Crystal & Symmetry & System & Functional & Calculated band-gap energy [eV] & experiment \\
\hline
InS & - & 2D slab & HSE06@PBE & 2.7 & - \\
InAl3P2As2 & Pmm2, No. 25 & ε_biax = +3% in the (010) plane & GGA-PBEsol & 1.0 & - \\
Zn4S3O & Cm, No. 8 & - & HSE06@PBE & 1.9 & - \\
Sc2GaAlO6 & Cm, No. 8 & - & r²SCAN & 3.4 & - \\
rock-salt RbH & Fm-3m & - & GW (G0W0 from PBE) & 5.3 & optical gap = 4.91 eV (at an unstated temperature, by optical transmission) \\
RuCoPtNi & P4mm, No. 99 & - & GGA-PBE & 0.0 & - \\
Sr2ZrTiO6 & P4/mmm, No. 123 & - & PBE0 & 4.7 & - \\
TiZr2S6 & - & 2D slab, uniaxial strain ε_yy = -1.2%, y in-plane and ⊥ shortest lattice vector & HSE03 & 1.1 & - \\
NaTaSO2 & P4/mmm & +2% biaxial strain in the (110) plane, other dimensions held & HSE06@PBE & 2.5 & - \\
TiO2 & P42/nmc & at 7.5 GPa & HSE & 3.9 & TiO2 (TiO2(B)): band gap = 3.0 eV (n-type) \\
AlN & P6_3/mmc, No. 194 & under uniaxial strain of +1.5% in the [11-20] direction, other dimensions fixed & PBEsol+D3 & 4.7 & unstrained AlN (phase not stated): band gap = 6.2 eV (298 K, second group's measurement, ±0.1 eV, optical absorption) \\
Tl6AsSbO6 & Cm, No. 8 & - & HSE06@PBE & 2.0 & - \\
Ba4PbZr5O15 & Cmmm, No. 65 & - & GGA-PBEsol & 3.1 & - \\
GaAl3B2N6 & Cm, No. 8 & - & PBE0@PBE & 4.1 & - \\
BaSrIrO4 & I4mm, No. 107 & shear strain of +1.5% between the [110] and [001] directions & PW91 & 0.0 & - \\
Pt2AgCu5 & Cmmm, No. 65 & ε_biax = -1.5% in the (010) plane & DFT-LDA & 0.0 & - \\
WSiO4 & F-43m, No. 216 & - & HSE & 0.0 & - \\
Ag2PbAsI & P3m1 & - & HSE & 0.8 & - \\
InGaN2 & Cm & -0.8% uniaxial strain along [100] & GLLB-SC & 1.1 & In0.5Ga0.5N (alloy, wurtzite, P63mc): band gap = 1.75 eV (film, 295 K, optical absorption) \\
Ba2BiTaS6 & Fm-3m, No. 225 & - & HSE06@PBE & 2.0 & - \\
W2Mo3 & C2/m & +2% uniaxial strain along [001] & DFT-LDA & 0.0 & - \\
Cu3Al5 & Pm, No. 6 & ε_biax = -2.4% in the (001) plane & GGA-PBE & 0.0 & - \\
GaAlNP & P3m1 & +1.2% uniaxial strain along [11-20] & GGA-PBE & 0.0 & - \\
Sb3GaSe4Te2 & - & 2D slab & PBE0@PBE & 1.5 & - \\